DFT results

Task: estimate the PET-MAD-S 1.6 (machine-learned potential) result for Al2GaBN4 (I-42m).
Answer: V/N 9.3 Å³/atom

Q: What does GFN1-xTB (tight binding) give for ordered Sn0.5Ge0.5 (P-3m1)?
A: The V/N is 28.6 Å³/atom.

Q: What does optB88-vdW give for vacancy-ordered double perovskite cesium hexachlorostannate?
A: The V/N is 30.9 Å³/atom.
When it is measured, the volume is 30.78 Å³/atom (diffraction).

Q: What does PBEsol give for CaGeN2 (R-3m)?
A: The V/N is 17.2 Å³/atom.

Task: estimate the r2SCAN result for CoPtO2 (R-3m) (biaxially strained by +3% in the (0001) plane).
Answer: V/N 10.7 Å³/atom

Task: estimate the LDA result for ruarsite (RuAsS) (P21/c).
Answer: V/N 15.6 Å³/atom

Task: estimate the GFN1-xTB (tight binding) result for zinc-blende boron phosphide (F-43m) (at a pressure of 3 GPa).
Answer: V/N 11.8 Å³/atom
When BP (F-43m) at ambient pressure is measured, the volume is 11.68 Å³/atom (diffraction).

Task: estimate the rVV10 result for Ta2NbN3 (P-6).
Answer: V/N 11.8 Å³/atom

Q: What does PBEsol give for zirconia (ZrO2) (P42/nmc) (at a pressure of 7.5 GPa)?
A: The V/N is 10.7 Å³/atom.
As measured, ZrO2 (P42/nmc) at ambient pressure has a volume of 11.13 Å³/atom (diffraction).

Task: estimate the PBE+D4 result for ordered Na0.75Li0.25Cl (Pm-3m).
Answer: V/N 21.4 Å³/atom

Task: estimate the PET-OMAD-S (machine-learned potential) result for hexagonal PbPt.
Answer: V/N 22.0 Å³/atom
Measurements on it find a volume of 21.49 Å³/atom (diffraction).

Task: estimate the PBEsol result for MoTiN2 (Imm2) (biaxially strained by -0.8% in the (001) plane).
Answer: V/N 9.5 Å³/atom

Task: estimate the r2SCAN result for aluminum antimonide (AlSb) (biaxially strained by +4.5% in the (001) plane).
Answer: V/N 30.8 Å³/atom
Measurements on unstrained AlSb (F-43m) find a volume of 28.86 Å³/atom (diffraction).

Task: estimate the PBEsol result for gallium phosphide (GaP) (at a pressure of 1 GPa).
Answer: V/N 19.9 Å³/atom
Experimentally, GaP (F-43m) at ambient pressure has a volume of 20.24 Å³/atom (diffraction).

Q: What does PBEsol give for Rh3LiNa2O6 (C2/m)?
A: The V/N is 10.3 Å³/atom.

Q: What does PBEsol give for ordered Sn0.5Si0.5O2 (I-4)?
A: The V/N is 17.9 Å³/atom.